| crystal | symmetry | system | method | remark | result | experiment |
|---|---|---|---|---|---|---|
| α-quartz-type gallium(III) arsenate | - | +1.5% biaxial strain in the (11-20) plane | DFT (PBE) | doubtful | hole mass (harmonic mean over directions) 3.485 m_e | - |
| Ti4VCN4 | #71 | - | MACE-MPA-0 (machine-learned potential) | - | bulk modulus 276 GPa | - |
| Ga2AlAs3 | #119 | - | GW (G₀W₀@PBEsol) | - | computed smallest direct gap 1.683 eV | - |
| WMoTe4 | P-6m2 | +3% biaxial strain in the (0001) plane | HSE06 hybrid DFT | - | computed band gap 0.84 eV | - |
| HgZnSe2 | P3m1 | - | MACE-MPA-0+D3(BJ) (machine-learned potential) | - | lowest optical phonon at the zone centre (negative if imaginary) 25.81 cm⁻¹ | - |
| HfWTi2O8 | #35 | - | DFT (PBE) | - | density of states within about 0.4 eV of the Fermi level 0.358 states/eV per atom; spin polarisation near the Fermi level 44.79 %; largest spin moment on one atom 0.870 μB | - |
| Rb2MnSe2 | #72 | - | DFT (PBE) | - | lattice constant a 7.377 Å; lattice constant b 13.90 Å; lattice constant c 6.698 Å; density 3.713 g/cm³; mean distance to the nearest neighbour 2.954 Å; shortest distance from Mn to its first shell of neighbours 2.576 Å | a = 7.352, b = 13.711, c = 6.574 Å (diffraction, on the paper's own axes) |
| Fe2CoMn | #123 | - | DFT-LDA | - | density of states within about 0.2 eV of the Fermi level 1.383 states/eV per atom; mean Fermi velocity 2.037 10⁵ m/s; spin polarisation near the Fermi level -0.02 %; largest spin moment on one atom 2.098 μB | - |